Computed values

TiZrTaS6 (P3m1) / HSE06+D3(BJ) / volume per atom 19.0 Å^3/atom
Pb2LaNbO6 (I4/m, No. 87) / vdW-DF / electron band mass 0.35 m0
CdScSe2 (R-3m) / DFT-LDA / D(E) averaged from about 0.2 eV below to about 0.2 eV above EF 0.598 states/eV per atom / avg. Fermi velocity vF 3.456 10⁵ m/s
CaZn2SnSi (I-4m2, No. 119) / r²SCAN / D(E) averaged from about 0.2 eV below to about 0.2 eV above EF 0.153 states/eV per atom / free-carrier plasma energy averaged over all directions 5.368 eV / ħω_p,ab 6.441 eV / Drude plasma frequency for light polarized along c 1.869 eV / orientation-averaged ρλ product 19.26 10⁻¹⁶ Ω m² / in-plane ρλ product 13.52 10⁻¹⁶ Ω m²
HgGeF6 (R-3, No. 148) / HSE / volume per atom 14.7 Å^3/atom
Rb2MnI4 (I4/mmm, No. 139) / HISS / volume per atom 44.0 Å^3/atom
RhAuCu4 (F-43m) / HISS / lowest q = 0 optical phonon frequency ν_opt (minus sign if imaginary) 50.15 1/cm
NaBO2 (I-42d) / PET-MAD-S 1.6 (machine-learned potential) / bulk elastic modulus 158 GPa
Sr2CaIn2As4 (C2/m, No. 12) / HSE (remark: doubtful: the cell and its end members may not have kept one structure) / Sr3In2As4–Ca3In2As4 mixing energy (C2/m endmembers as reference) -2.796 meV atom⁻¹
Zr3Ti6CN2 (C2/m), +1.6% biaxial strain in the (001) plane / r²SCAN / lowest q = 0 optical phonon frequency ν_opt (minus sign if imaginary) 116.2 1/cm
TaPtCuZn (F-43m) / HSE / heat of formation -0.41 eV/atom
CdBe4S4Se (R3m, No. 160) / r²SCAN / heat of formation -0.99 eV/atom
CuGaC4P2N2 (Cmm2, No. 35) / r2SCAN+D3(BJ)-ATM (remark: doubtful: it relaxed to a cell whose proportions differ from the given one's by over 8%) / electron band mass 1.75 m0
Mo3W5 (I-4m2, No. 119) / r²SCAN / D(E) averaged from about 0.2 eV below to about 0.2 eV above EF 0.465 states/eV per atom
In2GaAsSb2 (Imm2) / GGA-PBEsol / lowest q = 0 optical phonon frequency ν_opt (minus sign if imaginary) 38.66 1/cm / Tr(κL)/3 at room temperature 8.603 W m-1 K-1 / direction-averaged lattice contribution to the thermal conductivity at room temperature with every element isotopically pure 8.643 W m-1 K-1
Hf2SSe3 (P-3m1) / r2SCAN+rVV10 / heat of formation -1.63 eV/atom
PdP2O6 (Pmna, No. 53), uniaxially strained by +3% along [100] / MACE-MPA-0 (machine-learned potential) / lowest q = 0 optical phonon frequency ν_opt (minus sign if imaginary) 54.82 1/cm
FeGa2Te4 (P-42m, No. 111) / GGA-PBEsol (remark: not the ground state) / D(E) averaged from about 0.2 eV below to about 0.2 eV above EF 0.456 states/eV per atom / degree of spin polarisation around EF -58.00 % / maximum local spin moment 3.071 μB
KRbNa2Se2 (P4mm) / PET-OMat-S+D3(BJ) (machine-learned potential) / arithmetic mean of the Voigt and Reuss shear moduli 12.24 GPa / Hill Young's modulus EH 30.93 GPa / elastic stiffness coefficient c11 41.18 GPa / elastic stiffness coefficient c12 7.64 GPa / elastic stiffness coefficient c13 15.64 GPa / elastic stiffness coefficient c33 36.68 GPa
Ag2FeSnS4 (Fmm2, No. 42) / HISS / volume per atom 23.2 Å^3/atom [experimental value: Ag2FeSnS4 (I-42m): volume = 22.57 Å³/atom (diffraction)]
LuGeBi (Cmcm, No. 63) / HSEsol / calculated band gap Eg 0.00 eV
Si7Sn (I-42m) / r²SCAN / arithmetic mean of the Voigt and Reuss shear moduli 61.11 GPa / Hill Young's modulus EH 148.8 GPa / elastic stiffness coefficient c11 149.9 GPa / elastic stiffness coefficient c12 56.46 GPa / elastic stiffness coefficient c13 56.84 GPa
In2GaPSb2 (P3m1, No. 156) / DFT-LDA / calculated band gap Eg 0.00 eV
B2 rhodium aluminide, uniaxially strained by +1% along [110] / GGA-PBEsol / D(E) averaged from about 0.2 eV below to about 0.2 eV above EF 0.302 states/eV per atom / avg. Fermi velocity vF 5.306 10⁵ m/s / E(ε) − E(0) 1.158 meV atom⁻¹ / uniaxial stress σ (positive in tension) 2.810 GPa